Calculated properties

[SCAN+rVV10] Zn3HgS4 [P-43m]: theoretical band-gap energy = 1.69 eV
[PBEsol+SOC] ordered CaS0.5Se0.5 [No. 166], +0.75% axial strain in the [0001] direction: theoretical band-gap energy = 1.91 eV
[WC] Pb4Cd2Se5Te [No. 164], ε_biax = +1.5% in the (0001) plane: theoretical band-gap energy = 0.21 eV
[HSE12s] Ni2AuGa [No. 123], ε_biax = -1.2% in the (001) plane: theoretical band-gap energy = 0.00 eV
[HISS] ordered PbS0.8Se0.2 [No. 139]: theoretical band-gap energy = 0.92 eV
[HSE06+D3(BJ)] As2S3 [No. 12]: theoretical band-gap energy = 1.44 eV; vs experimental value: As2S3 (amorphous): band gap = 2.4 eV
[TM] TiCr3 [No. 71]: theoretical band-gap energy = 0.00 eV
[r²SCAN50] ordered Si0.25Ge0.75O2 [No. 81], ε_biax = -2.4% in the (001) plane: theoretical band-gap energy = 10.11 eV
[DFT-PBEsol] RbSr2O6At [No. 148]: theoretical band-gap energy = 1.27 eV
[rVV10] BiSb3S4Te2 [No. 8]: theoretical band-gap energy = 0.55 eV
[MS2] HfTi2B6 [No. 191], fixed HfZr2B6 cell: theoretical band-gap energy = 0.00 eV
[r²SCANh] RbLaO2 [No. 194]: theoretical band-gap energy = 4.80 eV
[optB88-vdW] 1T-VS2: theoretical band-gap energy = 0.00 eV
[DFT-r2SCAN] VTi3C4 [No. 65]: theoretical band-gap energy = 0.00 eV
[DFT-HSE06] Hf2V2N3 [No. 44]: theoretical band-gap energy = 0.00 eV
[HSE12s] ScNb2Mn3 [P4/mmm]: theoretical band-gap energy = 0.00 eV
[SOGGA] ordered InP0.75Sb0.25 [No. 38], ε_biax = +1.5% in the (100) plane: theoretical band-gap energy = 0.00 eV
[MN15] Sr2Ag2MgO2Se2 [I4/mmm]: theoretical band-gap energy = 3.40 eV
[DFT-HSE06] AgAl [No. 67]: theoretical band-gap energy = 0.00 eV
[HSE12s] Ti2InN [No. 166], fixed Hf2InN cell: theoretical band-gap energy = 0.00 eV; vs experimental value: unstrained Ti2InN (Cr2AlC type, P63/mmc): band gap = 0 eV (a metal, no gap)
[SOGGA11-X] Al4PAs3 [Pmm2], -4.5% uniaxial strain along [001]: theoretical band-gap energy = 3.47 eV
[HISS] NaLuP2O6 [R3]: theoretical band-gap energy = 3.34 eV
[GW (G0W0 from r²SCAN)] AgAlSe2 [No. 84]: theoretical band-gap energy = 4.02 eV; vs experimental value: AgAlSe2 (I-42d): band gap = 2.7 eV (powder, diffuse reflectance)
[DFT-HSE06] ordered Zn0.25Cd0.75Te [No. 156]: theoretical band-gap energy = 1.56 eV
[DFT-HSE06] NbNi2Al [No. 123], fixed NbPd2Al cell: theoretical band-gap energy = 0.00 eV; vs experimental value: unstrained NbNi2Al (Heusler, Fm-3m): band gap = 0 eV (a metal, no gap)
[DFT-HSE06] Cs2NaInCl6 [No. 225]: theoretical band-gap energy = 4.52 eV; vs experimental value: optical gap = 4.9 eV (powder, UV-vis absorption)
[DFT-HSE06] Fe2CrCSn [P4/mmm]: theoretical band-gap energy = 0.00 eV
[DFT-r2SCAN] NbVN2 [No. 44]: theoretical band-gap energy = 0.00 eV
[rVV10] LiSe5S3 [No. 1]: theoretical band-gap energy = 0.00 eV
[DFT (LDA)] Al3BAs4 [No. 160]: theoretical band-gap energy = 0.46 eV
[HSE06+D3(BJ)] BiSbSTeSe [No. 8]: theoretical band-gap energy = 0.60 eV
[mTASK] TiSn2Te6 [No. 162]: theoretical band-gap energy = 0.00 eV